Computed values

formula & space group & case & functional & remark & result & lab value \\
\hline
TiGe$_2$O$_6$ & C222, orthorhombic & on the lattice of TiSi2O6 & DFT (PBE) & doubtful & average nearest-neighbor distance 1.722 Å; average Ge-site bond length (4 nearest neighbors) 1.718 Å & - \\
Mn2FeCo & Immm & +2.4% biaxial strain in the (001) plane & PET-OMat-S (machine-learned potential) & - & average volume per atom 11.5 Å³/atom & - \\
Ruddlesden-Popper Sr$_3$Fe$_2$O$_6$ & - & +1.2% biaxial strain in the (110) plane & DFT (PBE) & - & largest on-site spin moment 3.499 μB; ΔE vs. the undeformed cell 2.562 meV atom⁻¹; average in-plane stress (tensile positive) 2.634 GPa & - \\
Tl$_2$Ga$_2$SeTe$_3$ & Fmm2, orthorhombic & -0.75% uniaxial strain along [100] & DFT (PBEsol) & - & largest Tl–ligand distance in the first coordination shell 3.509 Å; mean transverse strain ε$_{trans}$ 0.214 % & - \\
Ag$_5$CuSn$_2$ & Pmm2, orthorhombic & -2.4% uniaxial strain along [100] & PET-MAD-S 1.6 (machine-learned potential) & - & average volume per atom 18.0 Å³/atom & - \\
Sn2ZrS6 & - & sheet, on the lattice of Sn2GeS6 & r2SCAN meta-GGA & - & ionization potential 6.96 eV & - \\
Cu$_2$SnS$_3$ & Cc, monoclinic & - & DFT (PBEsol) & - & a-axis length 6.596 Å; unit cell dimension b 11.42 Å; length of lattice vector c 6.620 Å; mass per unit volume 4.840 g/cc; average nearest-neighbor distance 2.295 Å; interaxial angle β in the conventional cell 109.7 ° & a = 6.66, b = 11.54, c = 6.66 Å (powder, XRD, on the paper's own axes), density 4.708 g/cm³ (monoclinic, X-ray density) \\
BaCaTi$_2$O$_6$ & Imm2, orthorhombic & - & rigid-ion Morse (force field) & doubtful & shear modulus (VRH average) 95.23 GPa; E$_{VRH}$ 240.3 GPa; Poisson's ratio (Voigt–Reuss–Hill average) 0.262; longitudinal wave velocity of the polycrystalline aggregate 7.651 km s⁻¹; polycrystalline transverse sound velocity 4.346 km s⁻¹; Debye characteristic temperature from elastic data 625.6 K & - \\